{"compound": "Sn3S5Se", "space_group": "P31m", "system": "+0.75% biaxial strain in the (0001) plane", "method": "HSE06+D3(BJ)", "computed band gap Eg [eV]": 1.94}
{"compound": "MoPt2", "space_group": "Immm", "system": "-3% uniaxial strain along [010]", "method": "r²SCAN+SOC", "electronic density of states near the Fermi level (within about 0.2 eV) [states/eV per atom]": 0.593, "mean magnitude of the group velocity on the Fermi surface [10⁵ m/s]": 5.017, "E_strain [meV/atom]": 11.57, "tension-positive uniaxial stress [GPa]": -7.921}
{"compound": "Co₂NiSi₃P₆", "space_group": "C2, monoclinic", "method": "PBEsol+DMFT", "max. long-lived d moment (PM state) [Bohr magnetons]": 0.307, "maximum instantaneous local moment of a d shell [Bohr magnetons]": 1.423, "ratio of the quasiparticle effective mass to the band mass": 1.374}
{"compound": "diarsenic trisulfide (As₂S₃)", "space_group": "Pnma, orthorhombic", "method": "PET-OMat-S+D3(BJ) (machine-learned potential)", "atomic volume [Å³/atom]": 21.0, "observed": "As2S3 (P21/c): volume 23.38 Å³/atom (diffraction)"}
{"compound": "B₇P₂As₃Sb₂", "space_group": "R3m, rhombohedral", "system": "+1.2% (11-20) biaxial strain", "method": "DFT (r2SCAN)", "lowest zone-centre optic mode frequency (negative when imaginary) [cm-1]": 65.86}
{"compound": "AgCdI₃", "space_group": "C2/m, monoclinic", "method": "PET-OMAD-S (machine-learned potential)", "atomic volume [Å³/atom]": 34.4}
{"compound": "cadmium aluminum selenide (CdAl₂Se₄)", "space_group": "I-42m, tetragonal", "method": "PET-OMAD-S (machine-learned potential)", "atomic volume [Å³/atom]": 24.9, "observed": "CdAl2Se4 (I-4): volume 25.20 Å³/atom (diffraction)"}
{"compound": "In2Al4N3Sb3", "space_group": "P3m1", "method": "r²SCAN+SOC", "ΔEf [eV atom⁻¹]": -0.06}
{"compound": "TiMoVCrC₂", "space_group": "P4mm, tetragonal", "method": "MACE-MPA-0 (machine-learned potential)", "remark": "without LO-TO splitting", "top zone-centre optical mode [cm-1]": 721}
{"compound": "Sr₂Zn₄AlInSi₂", "space_group": "C2, monoclinic", "method": "DFT (PBEsol)", "longitudinal sound velocity vl (polycrystalline) [km/s]": 4.935, "isotropic aggregate VS [km/s]": 3.020, "θD from elastic constants [K]": 366.7}
{"compound": "ScTaN₂O", "space_group": "Pmc2₁, orthorhombic", "system": "cell parameters taken from YTaN₂O", "method": "hybrid DFT (HSE06)", "computed band gap Eg [eV]": 2.24}
{"compound": "YRu2Ga3", "space_group": "P6/mmm", "method": "DFT (r2SCAN)", "electronic density of states near the Fermi level (within about 0.2 eV) [states/eV per atom]": 1.025, "directionally averaged bare plasma frequency [eV]": 3.869, "in-plane Drude plasma frequency [eV]": 3.456, "c-axis Drude plasma frequency [eV]": 4.585, "(ρλ)_avg over directions [10⁻¹⁶ Ω m²]": 12.59, "basal-plane ρλ [10⁻¹⁶ Ω m²]": 14.32}
{"compound": "ZrPtAg", "space_group": "I4mm, tetragonal", "method": "DFT (r2SCAN)", "ΔEf [eV atom⁻¹]": -0.70}
{"compound": "Ti₆ZrMoC₄", "space_group": "R3m, rhombohedral", "method": "hybrid DFT (HSE06)", "ΔEf [eV atom⁻¹]": -0.68}
{"compound": "Ba₂SrAs₂", "space_group": "P-3m1, trigonal", "system": "+0.75% (0001) biaxial strain", "method": "hybrid DFT (HSE06)", "(0001) out-of-plane strain [%]": -0.804}
{"compound": "CdHg₅Te₆", "space_group": "P3m1, trigonal", "system": "+1.6% axial strain in the [0001] direction", "method": "CHGNet 0.3.0 (machine-learned potential)", "atomic volume [Å³/atom]": 36.9}
{"compound": "Mg₅SSeTe₃", "space_group": "R3m, rhombohedral", "system": "+1.6% axial strain in the [0001] direction", "method": "DFT (r2SCAN)", "E_strain [meV/atom]": 1.421, "tension-positive uniaxial stress [GPa]": 0.964}
{"compound": "Cd₂Si₂P₃As", "space_group": "C2, monoclinic", "method": "DFT (PBEsol)", "remark": "doubtful", "average high-frequency dielectric constant": 11.64, "directionally averaged long-wavelength refractive index": 3.412}
{"compound": "La₂CoRh₂Ni", "space_group": "C2/m, monoclinic", "system": "+0.8% axial strain in the [010] direction", "method": "MACE-MPA-0 (machine-learned potential)", "atomic volume [Å³/atom]": 18.0}
{"compound": "Sc₃PdC", "space_group": "I4/mcm, tetragonal", "method": "DFT (PBEsol)", "remark": "without LO-TO splitting", "top zone-centre optical mode [cm-1]": 559}
{"compound": "pyrite-type palladium dinitride", "space_group": "Pa-3, cubic", "method": "DFT (r2SCAN)", "computed smallest valence-to-conduction band gap at the same k-point [eV]": 0.204}
{"compound": "Sr₃Ga₄", "space_group": "Immm, orthorhombic", "method": "DFT (PBEsol)", "electronic density of states near the Fermi level (within about 0.2 eV) [states/eV per atom]": 0.679, "isotropic shear modulus μ (Hill approximation) [GPa]": 23.03, "Young's modulus (Voigt–Reuss–Hill average) [GPa]": 57.18, "νH": 0.241, "longitudinal sound velocity vl (polycrystalline) [km/s]": 3.832, "isotropic aggregate VS [km/s]": 2.238}
{"compound": "Ba₂Ca₂P₂O", "space_group": "I4/mmm, tetragonal", "method": "PET-OMAD-S (machine-learned potential)", "bulk modulus B [GPa]": 50}
{"compound": "Sc₂InAl₃N₆", "space_group": "Pm, monoclinic", "method": "GW (G₀W₀@HSE06)", "computed band gap Eg [eV]": 3.03}